First-principles data

InMg₂SrO (P4/mmm) by PBEsol -> formation energy -1.04 eV/atom
BiAlCsH (P3m1) by TPSS -> formation energy -0.27 eV/atom
Sc4Cu2ZnAl (R-3m) by MACE-MPA-0 (machine-learned potential) -> formation energy -0.33 eV/atom
Co₂Ir₂SiGe (P4mm), 1 + 1 superlattice by MS2 (remark: doubtful: it includes the strain energy of another functional's geometry) -> formation energy -0.20 eV/atom
SnPb₃SeSTe₂ (Cm), 1 + 1 superlattice by r2SCAN+rVV10 (remark: doubtful: it includes the strain energy of another functional's geometry) -> formation energy -0.52 eV/atom
Ni₂Cu₂RhTi (Imm2), 1 + 1 superlattice by RPA@r2SCAN -> formation energy -0.21 eV/atom
WBC (P2/c), 2 + 2 superlattice by PBEsol -> formation energy 0.12 eV/atom
CrW₄ (R3̄m) by RPA@r2SCAN -> formation energy 0.05 eV/atom
NbS₂H (R3m) by rVV10 -> formation energy -0.94 eV/atom
SnNiLaSi (Cmcm) by LDA (remark: doubtful: it includes the strain energy of another functional's geometry) -> formation energy -0.79 eV/atom
Co₃Fe₃Pd₂Pt₂ (Pmn2₁), 2 + 2 superlattice by PBEsol -> formation energy -0.02 eV/atom
AlWNb₂ (P4/mmm) by r²SCAN -> formation energy -0.15 eV/atom
GaAlMgSe₄ (P222), 3 + 3 superlattice by HSE06 -> formation energy -1.02 eV/atom
Ca₆SeTeS₄ (C2) by PBEsol -> formation energy -2.05 eV/atom
Cu3Li (Pm-3m) by RPA@PBEsol (remark: doubtful: it includes the strain energy of another functional's geometry) -> formation energy -0.02 eV/atom
CuSrBaO₃ (Pmmm), 1 + 1 superlattice by PBEsol -> formation energy -2.08 eV/atom
InSc₂S (P6₃/mmc) by r²SCAN -> formation energy -1.34 eV/atom
IrGe (Pnma) by AM05 (remark: doubtful: it includes the strain energy of another functional's geometry) -> formation energy -0.33 eV/atom; vs experimental value: formation enthalpy -66.21 kJ/mol (direct synthesis calorimetry)
TiCoSi (Pnma) by PBEsol -> formation energy -0.89 eV/atom
PdNiCo₂Hf₄ (Pmm2), 2 + 2 superlattice by PBEsol -> formation energy -0.51 eV/atom
RhMo (P4/mmm) by RPA@r2SCAN -> formation energy -0.18 eV/atom
BaSrAu2Si2 (P-6m2), 4 + 4 superlattice by HSE06 (remark: doubtful: it includes the strain energy of another functional's geometry) -> formation energy -0.59 eV/atom
Ir₅WTa₆ (Cmmm) by HSE06 -> formation energy -0.51 eV/atom
Sc₂SbS (R3̄m) by rMS-RPBEl (remark: doubtful: it includes the strain energy of another functional's geometry) -> formation energy -1.34 eV/atom